DFT-PBEsol gives PdSi₂ [Fm3̄m, no. 225] a heat of formation of -0.29 eV per atom.
DFT-PBEsol predicts that Au₂Nb₅Ta₃ [Amm2, no. 38] (under an applied pressure of 8 GPa) (remark: without LO-TO splitting) has a highest phonon wavenumber at q = 0 (without LO–TO splitting) of 236 1/cm.
N12 predicts that Cl₃CsRb₂ [P3̄m1, no. 164] has an isotropic shear modulus μ (Hill approximation) of 7.52 GPa, a VRH Young's modulus of 19.09 GPa, a stiffness matrix element C11 of 22.53 GPa, a stiffness matrix element C12 of 7.58 GPa and a stiffness matrix element C13 of 10.35 GPa.
r2SCAN+rVV10 predicts that Y3LuNi4Sb4 [P-43m] has a harmonic mean of the directional hole effective masses of 0.226 mₑ and an YNiSb–LuNiSb mixing energy (F4̄3m endmembers as reference) of 2.541 meV/atom.
PET-OMAD-S (machine-learned potential) predicts that CuInZr [P6₃/mmc, no. 194] has a stiffness matrix element C44 of 38.24 GPa, a Voigt-Reuss-Hill Poisson ratio ν_VRH of 0.364, a polycrystalline longitudinal elastic wave velocity vl of 4.311 km s⁻¹, an aggregate shear-wave velocity VS of 1.994 km s⁻¹ and a θD from elastic constants of 255.7 K.
MACE-MPA-0 (machine-learned potential) predicts that O₅SiV₂ [I4₁/amd, no. 141] has a stiffness matrix element C44 of 47.39 GPa, a Voigt-Reuss-Hill Poisson ratio ν_VRH of 0.351, a polycrystalline longitudinal elastic wave velocity vl of 8.024 km s⁻¹, an aggregate shear-wave velocity VS of 3.840 km s⁻¹ and a θD from elastic constants of 567.5 K.
DFT-HSE06 gives Cu₂MgS₂Se₂Si [Fmm2, no. 42] a lowest zone-centre optic mode frequency (negative when imaginary) of 68.77 1/cm.
DFT (LDA) predicts that Ga₂Li₂SeTe₃ [C2, no. 5] has a computed electronic band gap of 1.74 eV.
DFT-r2SCAN predicts that Ni2CuAl2 [P3m1] has a unit-cell parameter a of 3.948 Å, a c of 4.834 Å, a D_calc of 5.978 g cm⁻³ and a nearest-neighbor distance averaged over all atoms of 2.374 Å.
DFT-HSE06 predicts that LuNi4Sn [Cmmm] has a lowest zone-centre optic mode frequency (negative when imaginary) of 58.29 1/cm.
HISS predicts that LaLuO₈V₂ [I4̄m2, no. 119] (remark: doubtful) has a harmonic mean of the directional hole effective masses of 1.461 mₑ.
DFT (LDA) predicts that MgAs2 [I4122] has a harmonic mean of the directional hole effective masses of 0.239 mₑ, an isotropic shear modulus μ (Hill approximation) of 17.84 GPa, a VRH Young's modulus of 47.15 GPa, a stiffness matrix element C11 of 50.07 GPa and a stiffness matrix element C12 of 39.76 GPa.
DFT (LDA) predicts that Ni₅PdTi₂ [I4/mmm, no. 139] (remark: doubtful: it includes the strain energy of another functional's geometry) has a TiNi₃–TiPd₃ mixing energy (Pm3̄m endmembers as reference) of 34.31 meV/atom.
r2SCAN+SOC gives Ca₄ClHN₂ [R3̄m, no. 166] a heat of formation of -1.39 eV per atom.
DFT-r2SCAN gives Al₂GaP₂Sb [I4̄m2, no. 119] (ε_biax = +2% in the (001) plane) a (001) out-of-plane strain of -1.863 %.
DFT-r2SCAN gives wurtzite GaP [P63mc] (+1.2% biaxial strain in the (10-10) plane) a cell volume per atom of 20.6 A^3/atom. In the lab, unstrained GaP (F-43m) shows a volume of 20.24 Å³/atom (diffraction).
DFT-r2SCAN gives Co₄MnTi₃ [Im3̄m, no. 229] a D_calc of 7.015 g cm⁻³, a nearest-neighbor distance averaged over all atoms of 2.556 Å, a unit-cell parameter a of 5.902 Å and an avg. NN distance at the Mn site (8 neighbors) of 2.556 Å.
DFT-r2SCAN predicts that Be₂HgS₄Zn [P4̄2m, no. 111] (+1% biaxial (001) strain at constant perpendicular cell length) (remark: without LO-TO splitting) has a highest phonon wavenumber at q = 0 (without LO–TO splitting) of 523 1/cm.
PET-OMat-S (machine-learned potential) predicts that MgTaPt2 [P4/mmm] has a lowest zone-centre optic mode frequency (negative when imaginary) of 85.86 1/cm.
DFT-HSE06 predicts that AlInN₄Sc₂ [R3m, no. 160] (+2.25% biaxial (0001) strain at constant perpendicular cell length) has a computed smallest valence-to-conduction band gap at the same k-point of 2.898 eV.
DFT-HSE06 predicts that Zn2CdHgS3Se [Amm2] (+2.25% biaxial strain in the (100) plane) has a cell volume per atom of 24.1 A^3/atom.
DFT-HSE06 predicts that ZrCu2Ge [Fm-3m] has a mean density of states in a window of roughly ±0.2 eV centred on EF of 0.335 states/eV per atom and an average electron speed at the Fermi level of 6.371 10⁵ m/s.
DFT-PBEsol gives Cd2PbZnSe4 [I-42m] a bulk elastic modulus of 48 GPa.
DFT-r2SCAN predicts that Ca₆SSe₃Te₂ [C2/m, no. 12] (remark: without LO-TO splitting) has a highest phonon wavenumber at q = 0 (without LO–TO splitting) of 254 1/cm.